According to DFT (LDA), AlB$_2$ (space group P6/mmm) has an electronic density of states near the Fermi level (within about 0.2 eV) of 0.121 states/eV per atom, a polycrystalline shear modulus in the Voigt-Reuss-Hill approximation of 146.7 GPa, an E$_{VRH}$ of 353.6 GPa, a C$_{11}$ of 605.3 GPa, a C$_{12}$ of 90.39 GPa and a C$_{13}$ of 6.28 GPa. Experimentally, it has a Young's modulus of 412 GPa.
According to GW (G0W0@HSE06), RbCaBr$_3$ (space group Pm$\bar{3}$m) has a theoretical band gap of 6.9 eV.
At the optB88-vdW level, Y$_2$Sb (space group P4/nmm) shows a cell volume per atom of 28 Å³/atom.
According to SevenNet-0 (machine-learned potential), IrSn2 (space group Fm-3m) has a cell volume per atom of 22 Å³/atom. As measured, IrSn2 (Fm-3m) has a volume of 21.22 Å³/atom (diffraction).
According to DFT-r2SCAN, NiAg2In (space group I4/mmm) has a formation energy from the elements of 0.1 eV per atom.
According to PET-OMAD-S+D3(BJ) (machine-learned potential), trigonal Se (remark: doubtful: it relaxed to a cell whose proportions differ from the given one's by over 8%) has a cell volume per atom of 22 Å³/atom. When it is measured, the volume is 27.10 Å³/atom (diffraction).
According to DFT-r2SCAN, ω-Nb (space group P6/mmm) has a cell volume per atom of 18 Å³/atom. Experiment gives Nb (Im-3m) a volume of 17.98 Å³/atom (diffraction).
According to DFT-PBEsol, L10 AuCu (+2% uniaxial strain along [100], other dimensions held) (remark: without LO-TO splitting) has a top zone-centre optical mode of 192 cm⁻¹.
According to MS1, CsN3 (space group P4/mmm) has a cell volume per atom of 24 Å³/atom.
At the DFT-HSE06 level, Ga$_2$AlNP$_2$ (space group I$\bar{4}$m2) (-1.2% biaxial strain in the (001) plane) shows a theoretical lowest direct band-gap energy E$_{dir}$ of 1.409 eV.
According to DFT-r2SCAN, BaScAl (space group P4/nmm) has a theoretical band gap of 0.0 eV.
According to PET-OMat-S (machine-learned potential), SrAg$_2$Y (space group Fm$\bar{3}$m) has a frequency of the lowest Γ-point optical mode (negative values denote imaginary frequencies) of 52.38 cm⁻¹.
According to PET-MAD-S 1.6 (machine-learned potential), Sr$_2$Sc (space group R$\bar{3}$m) has a formation energy from the elements of 0.4 eV per atom.
At the DFT-PBEsol level, Sr3InO (space group Pm-3m) (-1% biaxial strain in the (001) plane) (remark: without LO-TO splitting) shows a top zone-centre optical mode of 235 cm⁻¹.
At the HISS level, SrInAlTeSe3 (space group Aem2) shows a theoretical lowest direct band-gap energy E$_{dir}$ of 2.722 eV.
According to HSE06+BSE, ZrSiO$_4$ (space group P4/nbm) has a lowest direct exciton binding energy of 0.789 eV, an energy of the first bright exciton of 4.527 eV and an index of refraction at 589 nm (excitons included) of 2.054. In experiments on ZrSiO4 (zircon, I41/amd), the refractive index is 1.95 (at 589 nm).
According to optB88-vdW+U, ZrWO4 (space group Pc) has an electronic density of states near the Fermi level (within about 0.4 eV) of 0.374 states/eV per atom.
According to DFT-r2SCAN, BeZn$_3$Te$_4$ (space group P$\bar{4}$3m) (+3% biaxial strain in the (001) plane) has a total energy per atom referenced to zero strain of 10.88 meV per atom and an average in-plane stress (tensile positive) of 2.075 GPa.
According to DFT-r2SCAN, Ga$_2$AlN$_3$ (space group Imm2) (+2% biaxial strain in the (001) plane) has a longest Al–neighbour distance in the first coordination sphere of 1.906 Å and an ε$_{zz}$ (z normal to the (001) plane) of -2.222 %.
At the DFT (LDA) level, Ta$_2$W$_2$Ru (space group Fmmm) shows an electronic density of states near the Fermi level (within about 0.4 eV) of 0.729 states/eV per atom.
According to PET-OMAD-S (machine-learned potential), CaPbTe2 (space group R-3m) has a polycrystalline shear modulus in the Voigt-Reuss-Hill approximation of 21.34 GPa, an E$_{VRH}$ of 53.19 GPa, a C$_{11}$ of 62.07 GPa, a C$_{12}$ of 17.32 GPa, a C$_{13}$ of 25.95 GPa and a C$_{33}$ of 51.48 GPa.
According to DFT (LDA), Ca$_2$HgF$_6$ (space group Immm) (-2.4% biaxial strain in the (001) plane) has a total energy per atom referenced to zero strain of 7.715 meV per atom and an average in-plane stress (tensile positive) of -4.094 GPa.
At the PBEsol on HSE06 bands + SOC level, wurtzite CdSe (space group P63mc) (+2% uniaxial strain along [1-100]) shows an electron mobility (directional average, 300 K) of 720.8 cm²/Vs, an electron mobility μ$_e$ in the loading direction at T = 300 K of 727.2 cm²/Vs, an electron mobility μ$_e$ at 300 K averaged over directions normal to the stress axis of 717.6 cm²/Vs, a μ$_p$ at 300 K (isotropic average) of 44.26 cm²/Vs, a hole mobility along the stress direction at 300 K of 29.95 cm²/Vs and a mean hole mobility transverse to the applied stress at 300 K of 51.42 cm²/Vs. In experiments on CdSe (P63mc), the electron mobility is 650 cm²/(V s) (300 K, undoped). In experiments on unstrained CdSe (P63mc), the hole mobility is 50 cm²/(V s) (300 K).
At the rVV10 level, Sc$_3$VO$_4$Cl$_4$ (space group Fmm2) shows a frequency of the lowest Γ-point optical mode (negative values denote imaginary frequencies) of 81.72 cm⁻¹.
At the PET-MAD-S 1.6 (machine-learned potential) level, MgTi$_3$C (space group Pm$\bar{3}$m) shows a formation energy from the elements of -0.4 eV per atom.
At the DFT-PBEsol level, TiSnS4 (space group I-4) (remark: doubtful: two programs disagree under PBEsol) shows an in-plane (⊥ c) lattice thermal conductivity at 300 K of 0.830 W/(m·K).
At the DFT (LDA) level, LuTeH (space group P$\bar{6}$m2) (remark: doubtful) shows an electron effective mass of 0.25 mₑ.
At the WC level, Sn$_3$SSe$_2$ (space group C2/c) (remark: doubtful: it includes the strain energy of another functional's geometry) shows a formation energy from the elements of -0.5 eV per atom.
According to DFT-PBEsol, ordered Zn$_{1.5}$Cd$_{0.5}$BiPN$_4$ (space group P1) has a cell volume per atom of 13 Å³/atom.
At the HISS+SOC level, MgLi2SiSe4 (space group I-42m) shows a theoretical lowest direct band-gap energy E$_{dir}$ of 3.892 eV.
At the rVV10 level, ordered In$_{0.8}$Ga$_{0.2}$P (space group R3m) shows a theoretical band gap of 0.3 eV. As measured, In0.8Ga0.2P (alloy, F-43m) has a band gap of 1.54 eV (single crystal, 300 K, direct, absorption).
At the DFT-PBEsol level, LaCuAs (space group P$\bar{6}$m2) (remark: without LO-TO splitting) shows a top zone-centre optical mode of 240 cm⁻¹.